First-principles data

Q: What does hybrid DFT (HSE06) give for Li3CaCuN2 (space group Imma)?
A: The net magnetic moment is 0.00 μB/atom.

Q: What does DFT (r2SCAN) give for Fe3Li3O12Te2 (space group P1, triclinic)?
A: The volume is 10.4 Å³/atom.

Task: estimate the r2SCAN+U result for CuFeO4Si (space group I-4, tetragonal).
Answer: density 4.08 g/cm³ and energy above competing phases 137 meV/atom

Q: What does r2SCAN+U give for BaCo4SnO7 (space group I-4)?
A: The largest atomic moment is 2.39 μB, the magnetisation is 0.00 T and the lead of parallel spins over the best other order is -79 meV per magnetic atom.

Task: estimate the r2SCAN+rVV10 result for Br3ClCsFTh (space group Pnma, orthorhombic).
Answer: density 4.06 g/cm³ and cohesive energy 4.49 eV/atom

Q: What does DFT (PBE) give for AsLaPt (space group I4/mmm, tetragonal)?
A: The density is 10.03 g/cm³, the energy above competing phases is 357 meV/atom, the cohesive energy is 5.20 eV/atom and the states at Fermi level is 0.91 per eV per atom.

Task: estimate the DFT (r2SCAN) result for LiNdO4Ti (space group P4/nmm, tetragonal) (remark: 4f levels left out).
Answer: computed band gap 2.86 eV

Q: What does DFT (r2SCAN) give for F4RbRh (space group I4/mcm, tetragonal)?
A: The volume is 15.5 Å³/atom.

Q: What does DFT (r2SCAN) give for BeNi8Si4Y (space group I4/mcm, tetragonal)?
A: The density is 6.87 g/cm³, the cohesive energy is 5.19 eV/atom and the states at Fermi level is 0.617 per eV per atom.

Q: What does DFT (PBEsol) give for Fe2S2Tl (space group I4/mmm, tetragonal)?
A: The net magnetic moment is 0.00 μB/atom.

Q: What does r2SCAN+U give for Mn2O3 (space group P-31c)?
A: The formation energy is -1.97 eV/atom.
In the lab, Mn2O3 (cubic, Ia-3) shows a formation enthalpy of -959 kJ/mol.

Task: estimate the DFT (r2SCAN) result for B2Li5N4Na (space group P-1, triclinic).
Answer: bulk modulus 56 GPa, shear modulus 32 GPa and Young's modulus 80 GPa

Task: estimate the DFT (r2SCAN) result for lutetium oxide hydroxide (space group Pmn2_1, orthorhombic).
Answer: net magnetic moment 0.00 μB/atom

Q: What does HSEsol give for AsCuRb2 (space group Cmcm, orthorhombic)?
A: The volume is 30.3 Å³/atom.

Task: estimate the r2SCAN+U result for Ba2MoNdO6 (space group P-1, triclinic).
Answer: volume 15.7 Å³/atom
In the lab, Ba2MoNdO6 (P-1) shows a volume of 15.36 Å³/atom (diffraction).

Task: estimate the HSE06+D3 result for Rb2RuSF4 (space group P4/mmm).
Answer: largest atomic moment 1.05 μB, magnetisation 0.13 T and lead of parallel spins over the best other order 27 meV per magnetic atom